Calculated properties

Compound & Space group & System & Theory & Remark & Result & measured \\
\hline
Ruddlesden-Popper form of Sr2ZrO4 & - & (001) film, +2% epitaxial strain, P42/ncm phase, ideal RP cell axes, a ≤ b & DFT-LDA & not checked against measurements & a-axis length 4.188 Å; unit-cell edge length b 4.188 Å; unit-cell edge length c 12.081 Å; volume per f.u. 105.95 Å^3; ⟨B–X–B⟩ angle (B = octahedral cation, X = bridging anion) 169.5 degrees & - \\
rock salt AlN with Ca on 8.33% of the cation sites and Ta on 4.17% of the cation sites & - & stress-free, one quasi-random Al42Ca4Ta2N48 cell & DFT-LDA & not checked against measurements & cell length a 4.110 Å & - \\
rocksalt-structured Al0.75Sc0.25N with substitutional Ti (12.5% of cation sites) and charge-compensating cation vacancies (4.17% of cation sites) & - & relaxed lattice parameters and positions (zero stress), one Al28Sc12Ti6N48 SQS, no configurational averaging & GGA-PBEsol & not checked against measurements & cell length a 4.196 Å & - \\
Sc-doped wurtzite GaN with Sc on 41.7% of cation sites, confined to alternate (0001) planes & - & unstrained Ga28Sc20N48 supercell & r2SCAN meta-GGA & - & cell length a 3.332 Å; cell parameter c 5.252 Å & - \\
TiAl2 & Cmmm, orthorhombic & with lattice parameters ordered a < b & GGA-PBEsol & - & cell length a 3.9009 Å; cell parameter along the b axis 12.0533 Å; cell parameter along the c axis 3.9702 Å & a = 3.959, b = 12.094 Å (diffraction, on the paper's own axes) \\
CaPt5 & P6/mmm & - & r2SCAN meta-GGA & - & cell length a 5.351 Å; cell parameter along the c axis 4.388 Å & a = 5.322, c = 4.368 Å (Cu5Ca type) \\
Ruddlesden-Popper Sr2TiO4 with 2 Al for Ti and 1 O vacancy in 4 formula units & - & lowest arrangement found, stress-free, space group Cmmm, the ideal Ruddlesden-Popper cell's axes a ≤ b & DFT-LDA & not checked against measurements & a-axis length 3.814 Å; unit-cell edge length b 3.816 Å; unit-cell edge length c 12.195 Å; volume per f.u. 88.74 Å^3; ⟨B–X–B⟩ angle (B = octahedral cation, X = bridging anion) 180.0 degrees & - \\
cubic rocksalt (B1) Al0.67Sc0.33N with 12.5% indium substitution on the cation sublattice & - & relaxed lattice parameters and positions (zero stress), one Al26Sc16In6N48 SQS, no configurational averaging & DFT-LDA & not checked against measurements & cell length a 4.259 Å & - \\